DFT results

With DFT-r2SCAN, we obtain for MnCu5Al in P4/mmm, tetragonal (remark: not the ground state) a volume of 13.5 Å³/atom.

Calculations on C6H8N2O2 in P2_1/c, monoclinic with HSE06+D3 yield a calculated band gap of 3.26 eV.

With PET-OMat-S (machine-learned potential), we obtain for Li2PtAl in F-43m, cubic a shear modulus (Hill average) of 37.13 GPa, a Young's modulus (Hill average) of 97.04 GPa, an elastic constant C11 of 109.4 GPa, an elastic constant C12 of 70.85 GPa, an elastic constant C44 of 57.49 GPa and a Poisson's ratio (Hill average) of 0.307.

With PET-OMat-S (machine-learned potential), we obtain for K2LiScBr6 in I4/m (-0.75% biaxial strain in the (001) plane) an energy relative to the unstrained cell of 0.262 meV/atom and a mean in-plane stress, positive in tension of -0.192 GPa.

With PET-OMat-S (machine-learned potential), we obtain for Cr2Au3Cu in P4/mmm, tetragonal (remark: not the ground state) an elastic constant C44 of 61.76 GPa and a Poisson's ratio (Hill average) of 0.397.

Calculations on Co2PtTiSi2 in P-4m2 with rSCAN yield a formation energy of -0.22 eV/atom.

Calculations on TiMoN in I4_1md, tetragonal (+2% [110] uniaxial strain, lateral dimensions fixed) with PET-OMat-S (machine-learned potential) yield an energy relative to the unstrained cell of 4.913 meV/atom and a uniaxial stress, positive in tension of 6.320 GPa.

With DFT (LDA), we obtain for CrAuPd6 in P4/mmm, tetragonal (remark: not the ground state) a net magnetic moment of 0.29 μB/atom.

With PBEsol+DMFT, we obtain for Sc3VIr4 in R-3m, rhombohedral a calculated band gap of 0.00 eV.

Calculations on Pt6CuSb in I4/mmm, tetragonal with DFT-PBEsol yield a density of states within about 0.4 eV of the Fermi level of 0.743 states/eV per atom.

With PET-OMAD-S+D3(BJ) (machine-learned potential), we obtain for CdHg3S4 in R3m (+0.8% uniaxial strain along [1-100]) a volume of 24.5 Å³/atom.

With DFT-HSE06, we obtain for cadmium silicon phosphide in I-42d, tetragonal (+1.5% isotropic strain within the (001) plane) a volume of 21.5 Å³/atom.

With GAM, we obtain for PbZn4SSe4 in I-4m2, tetragonal a mean electron effective mass of 0.57 m_e.

With DFT-r2SCAN, we obtain for TiWPt2Si2 in P2_1/m, monoclinic a volume of 14.7 Å³/atom.

With MACE-MPA-0 (machine-learned potential), we obtain for KLaTi2O6 in Amm2, orthorhombic a formation energy of -3.20 eV/atom.

With SevenNet-l3i5+D3(BJ) (machine-learned potential), we obtain for AlSiO3 in P-31m an elastic constant C44 of 40.18 GPa, a Poisson's ratio (Hill average) of 0.248, a longitudinal speed of sound in a polycrystal of 8.198 km/s, a transverse speed of sound in a polycrystal of 4.744 km/s and an elastic Debye temperature of 704.7 K.

With OFR2, we obtain for Fe6C3N2 in R-3m, rhombohedral (external pressure of 6 GPa) a density of states within about 0.4 eV of the Fermi level of 0.735 states/eV per atom.

With r2SCAN+rVV10+SOC, we obtain for Ba2Ag4InSi3 in P-4m2, tetragonal a density of states within about 0.2 eV of the Fermi level of 0.458 states/eV per atom.

With DFT-PBEsol, we obtain for Cu5S in C2/m a density of states within about 0.2 eV of the Fermi level of 0.334 states/eV per atom, a shear modulus (Hill average) of 32.55 GPa, a Young's modulus (Hill average) of 90.68 GPa, a Poisson's ratio (Hill average) of 0.393, a longitudinal speed of sound in a polycrystal of 4.755 km/s and a transverse speed of sound in a polycrystal of 1.997 km/s.

Calculations on Ti4RuAu in P4/mmm, tetragonal (under uniaxial strain of +2.4% in the [001] direction) with DFT-r2SCAN yield a mean transverse strain of -0.752 %.

With WC, we obtain for aluminum selenide in I4_1md, tetragonal a volume of 27.6 Å³/atom. When Al2Se3 (Cc) is measured, the volume is 24.63 Å³/atom (diffraction).

With rMS-RPBEl, we obtain for La2CoNiCu2Si4 in P4mm (remark: doubtful) a density of states within about 0.2 eV of the Fermi level of 0.517 states/eV per atom.

Calculations on LaPtGe2Si in I4mm with HISS yield a bulk modulus of 121 GPa.

Calculations on CdMn2O4 in Imma with DFT (LDA) yield a net magnetic moment of 0.29 μB/atom.